First-principles data

1. AgCu2AuSn2 (I4mm): PBE cell parameter a 4.205 Å, unit cell dimension c 12.82 Å, density 9.805 g/cm^3, average distance from each atom to its closest neighbor 2.726 Å, min. Cu–1NN distance 2.685 Å, longest Cu–neighbour distance in the first coordination sphere 2.973 Å
2. HfZr2CN2 (P3m1), at 6 GPa: PBE cell parameter a 3.242 Å, unit cell dimension c 7.921 Å, density 9.234 g/cm^3, average distance from each atom to its closest neighbor 2.276 Å
3. Co2PdPtNi2 (P3m1), -1.6% [0001] uniaxial strain: PBEsol cell parameter a 2.617 Å, unit cell dimension c 12.22 Å, density 12.30 g/cm^3, average distance from each atom to its closest neighbor 2.464 Å, min. Pt–1NN distance 2.613 Å, longest Pt–neighbour distance in the first coordination sphere 2.627 Å
4. ZnSiN2 (P-6m2): r²SCAN+D3(BJ) cell parameter a 3.117 Å, unit cell dimension c 5.400 Å, density 4.441 g/cm^3, average distance from each atom to its closest neighbor 1.799 Å
5. GaSb-I, -1.5% [111] uniaxial strain: LDA cell parameter a 6.028 Å, density 5.809 g/cm^3, average distance from each atom to its closest neighbor 2.598 Å, min. Sb–1NN distance 2.598 Å, longest Sb–neighbour distance in the first coordination sphere 2.614 Å, average lateral strain 0.337 % [expt.: unstrained GaSb (F-43m): density = 5.6137 g/cm³ (single crystal, 298 K); unstrained GaSb (diamond-like, F-43m): a = 6.095 Å]
6. IrPt3Ni4Si8 (Pm): PBEsol cell parameter a 7.828 Å, b lattice parameter 3.487 Å, unit cell dimension c 7.852 Å, density 9.621 g/cm^3, average distance from each atom to its closest neighbor 2.328 Å, lattice parameter β (conventional cell) 95.10 °
7. Ge3C (P21/m): r²SCAN cell parameter a 6.012 Å, b lattice parameter 3.723 Å, unit cell dimension c 6.259 Å, density 5.451 g/cm^3, average distance from each atom to its closest neighbor 2.118 Å, lattice parameter β (conventional cell) 90.65 °
8. hexagonal MnPtGa, FM ordering: PBE cell parameter a 4.355 Å, unit cell dimension c 5.509 Å, density 11.73 g/cm^3, average distance from each atom to its closest neighbor 2.595 Å [expt.: MnPtGa (P63/mmc): a = 4.334, c = 5.583 Å (single crystal, 300 K, single-crystal X-ray diffraction)]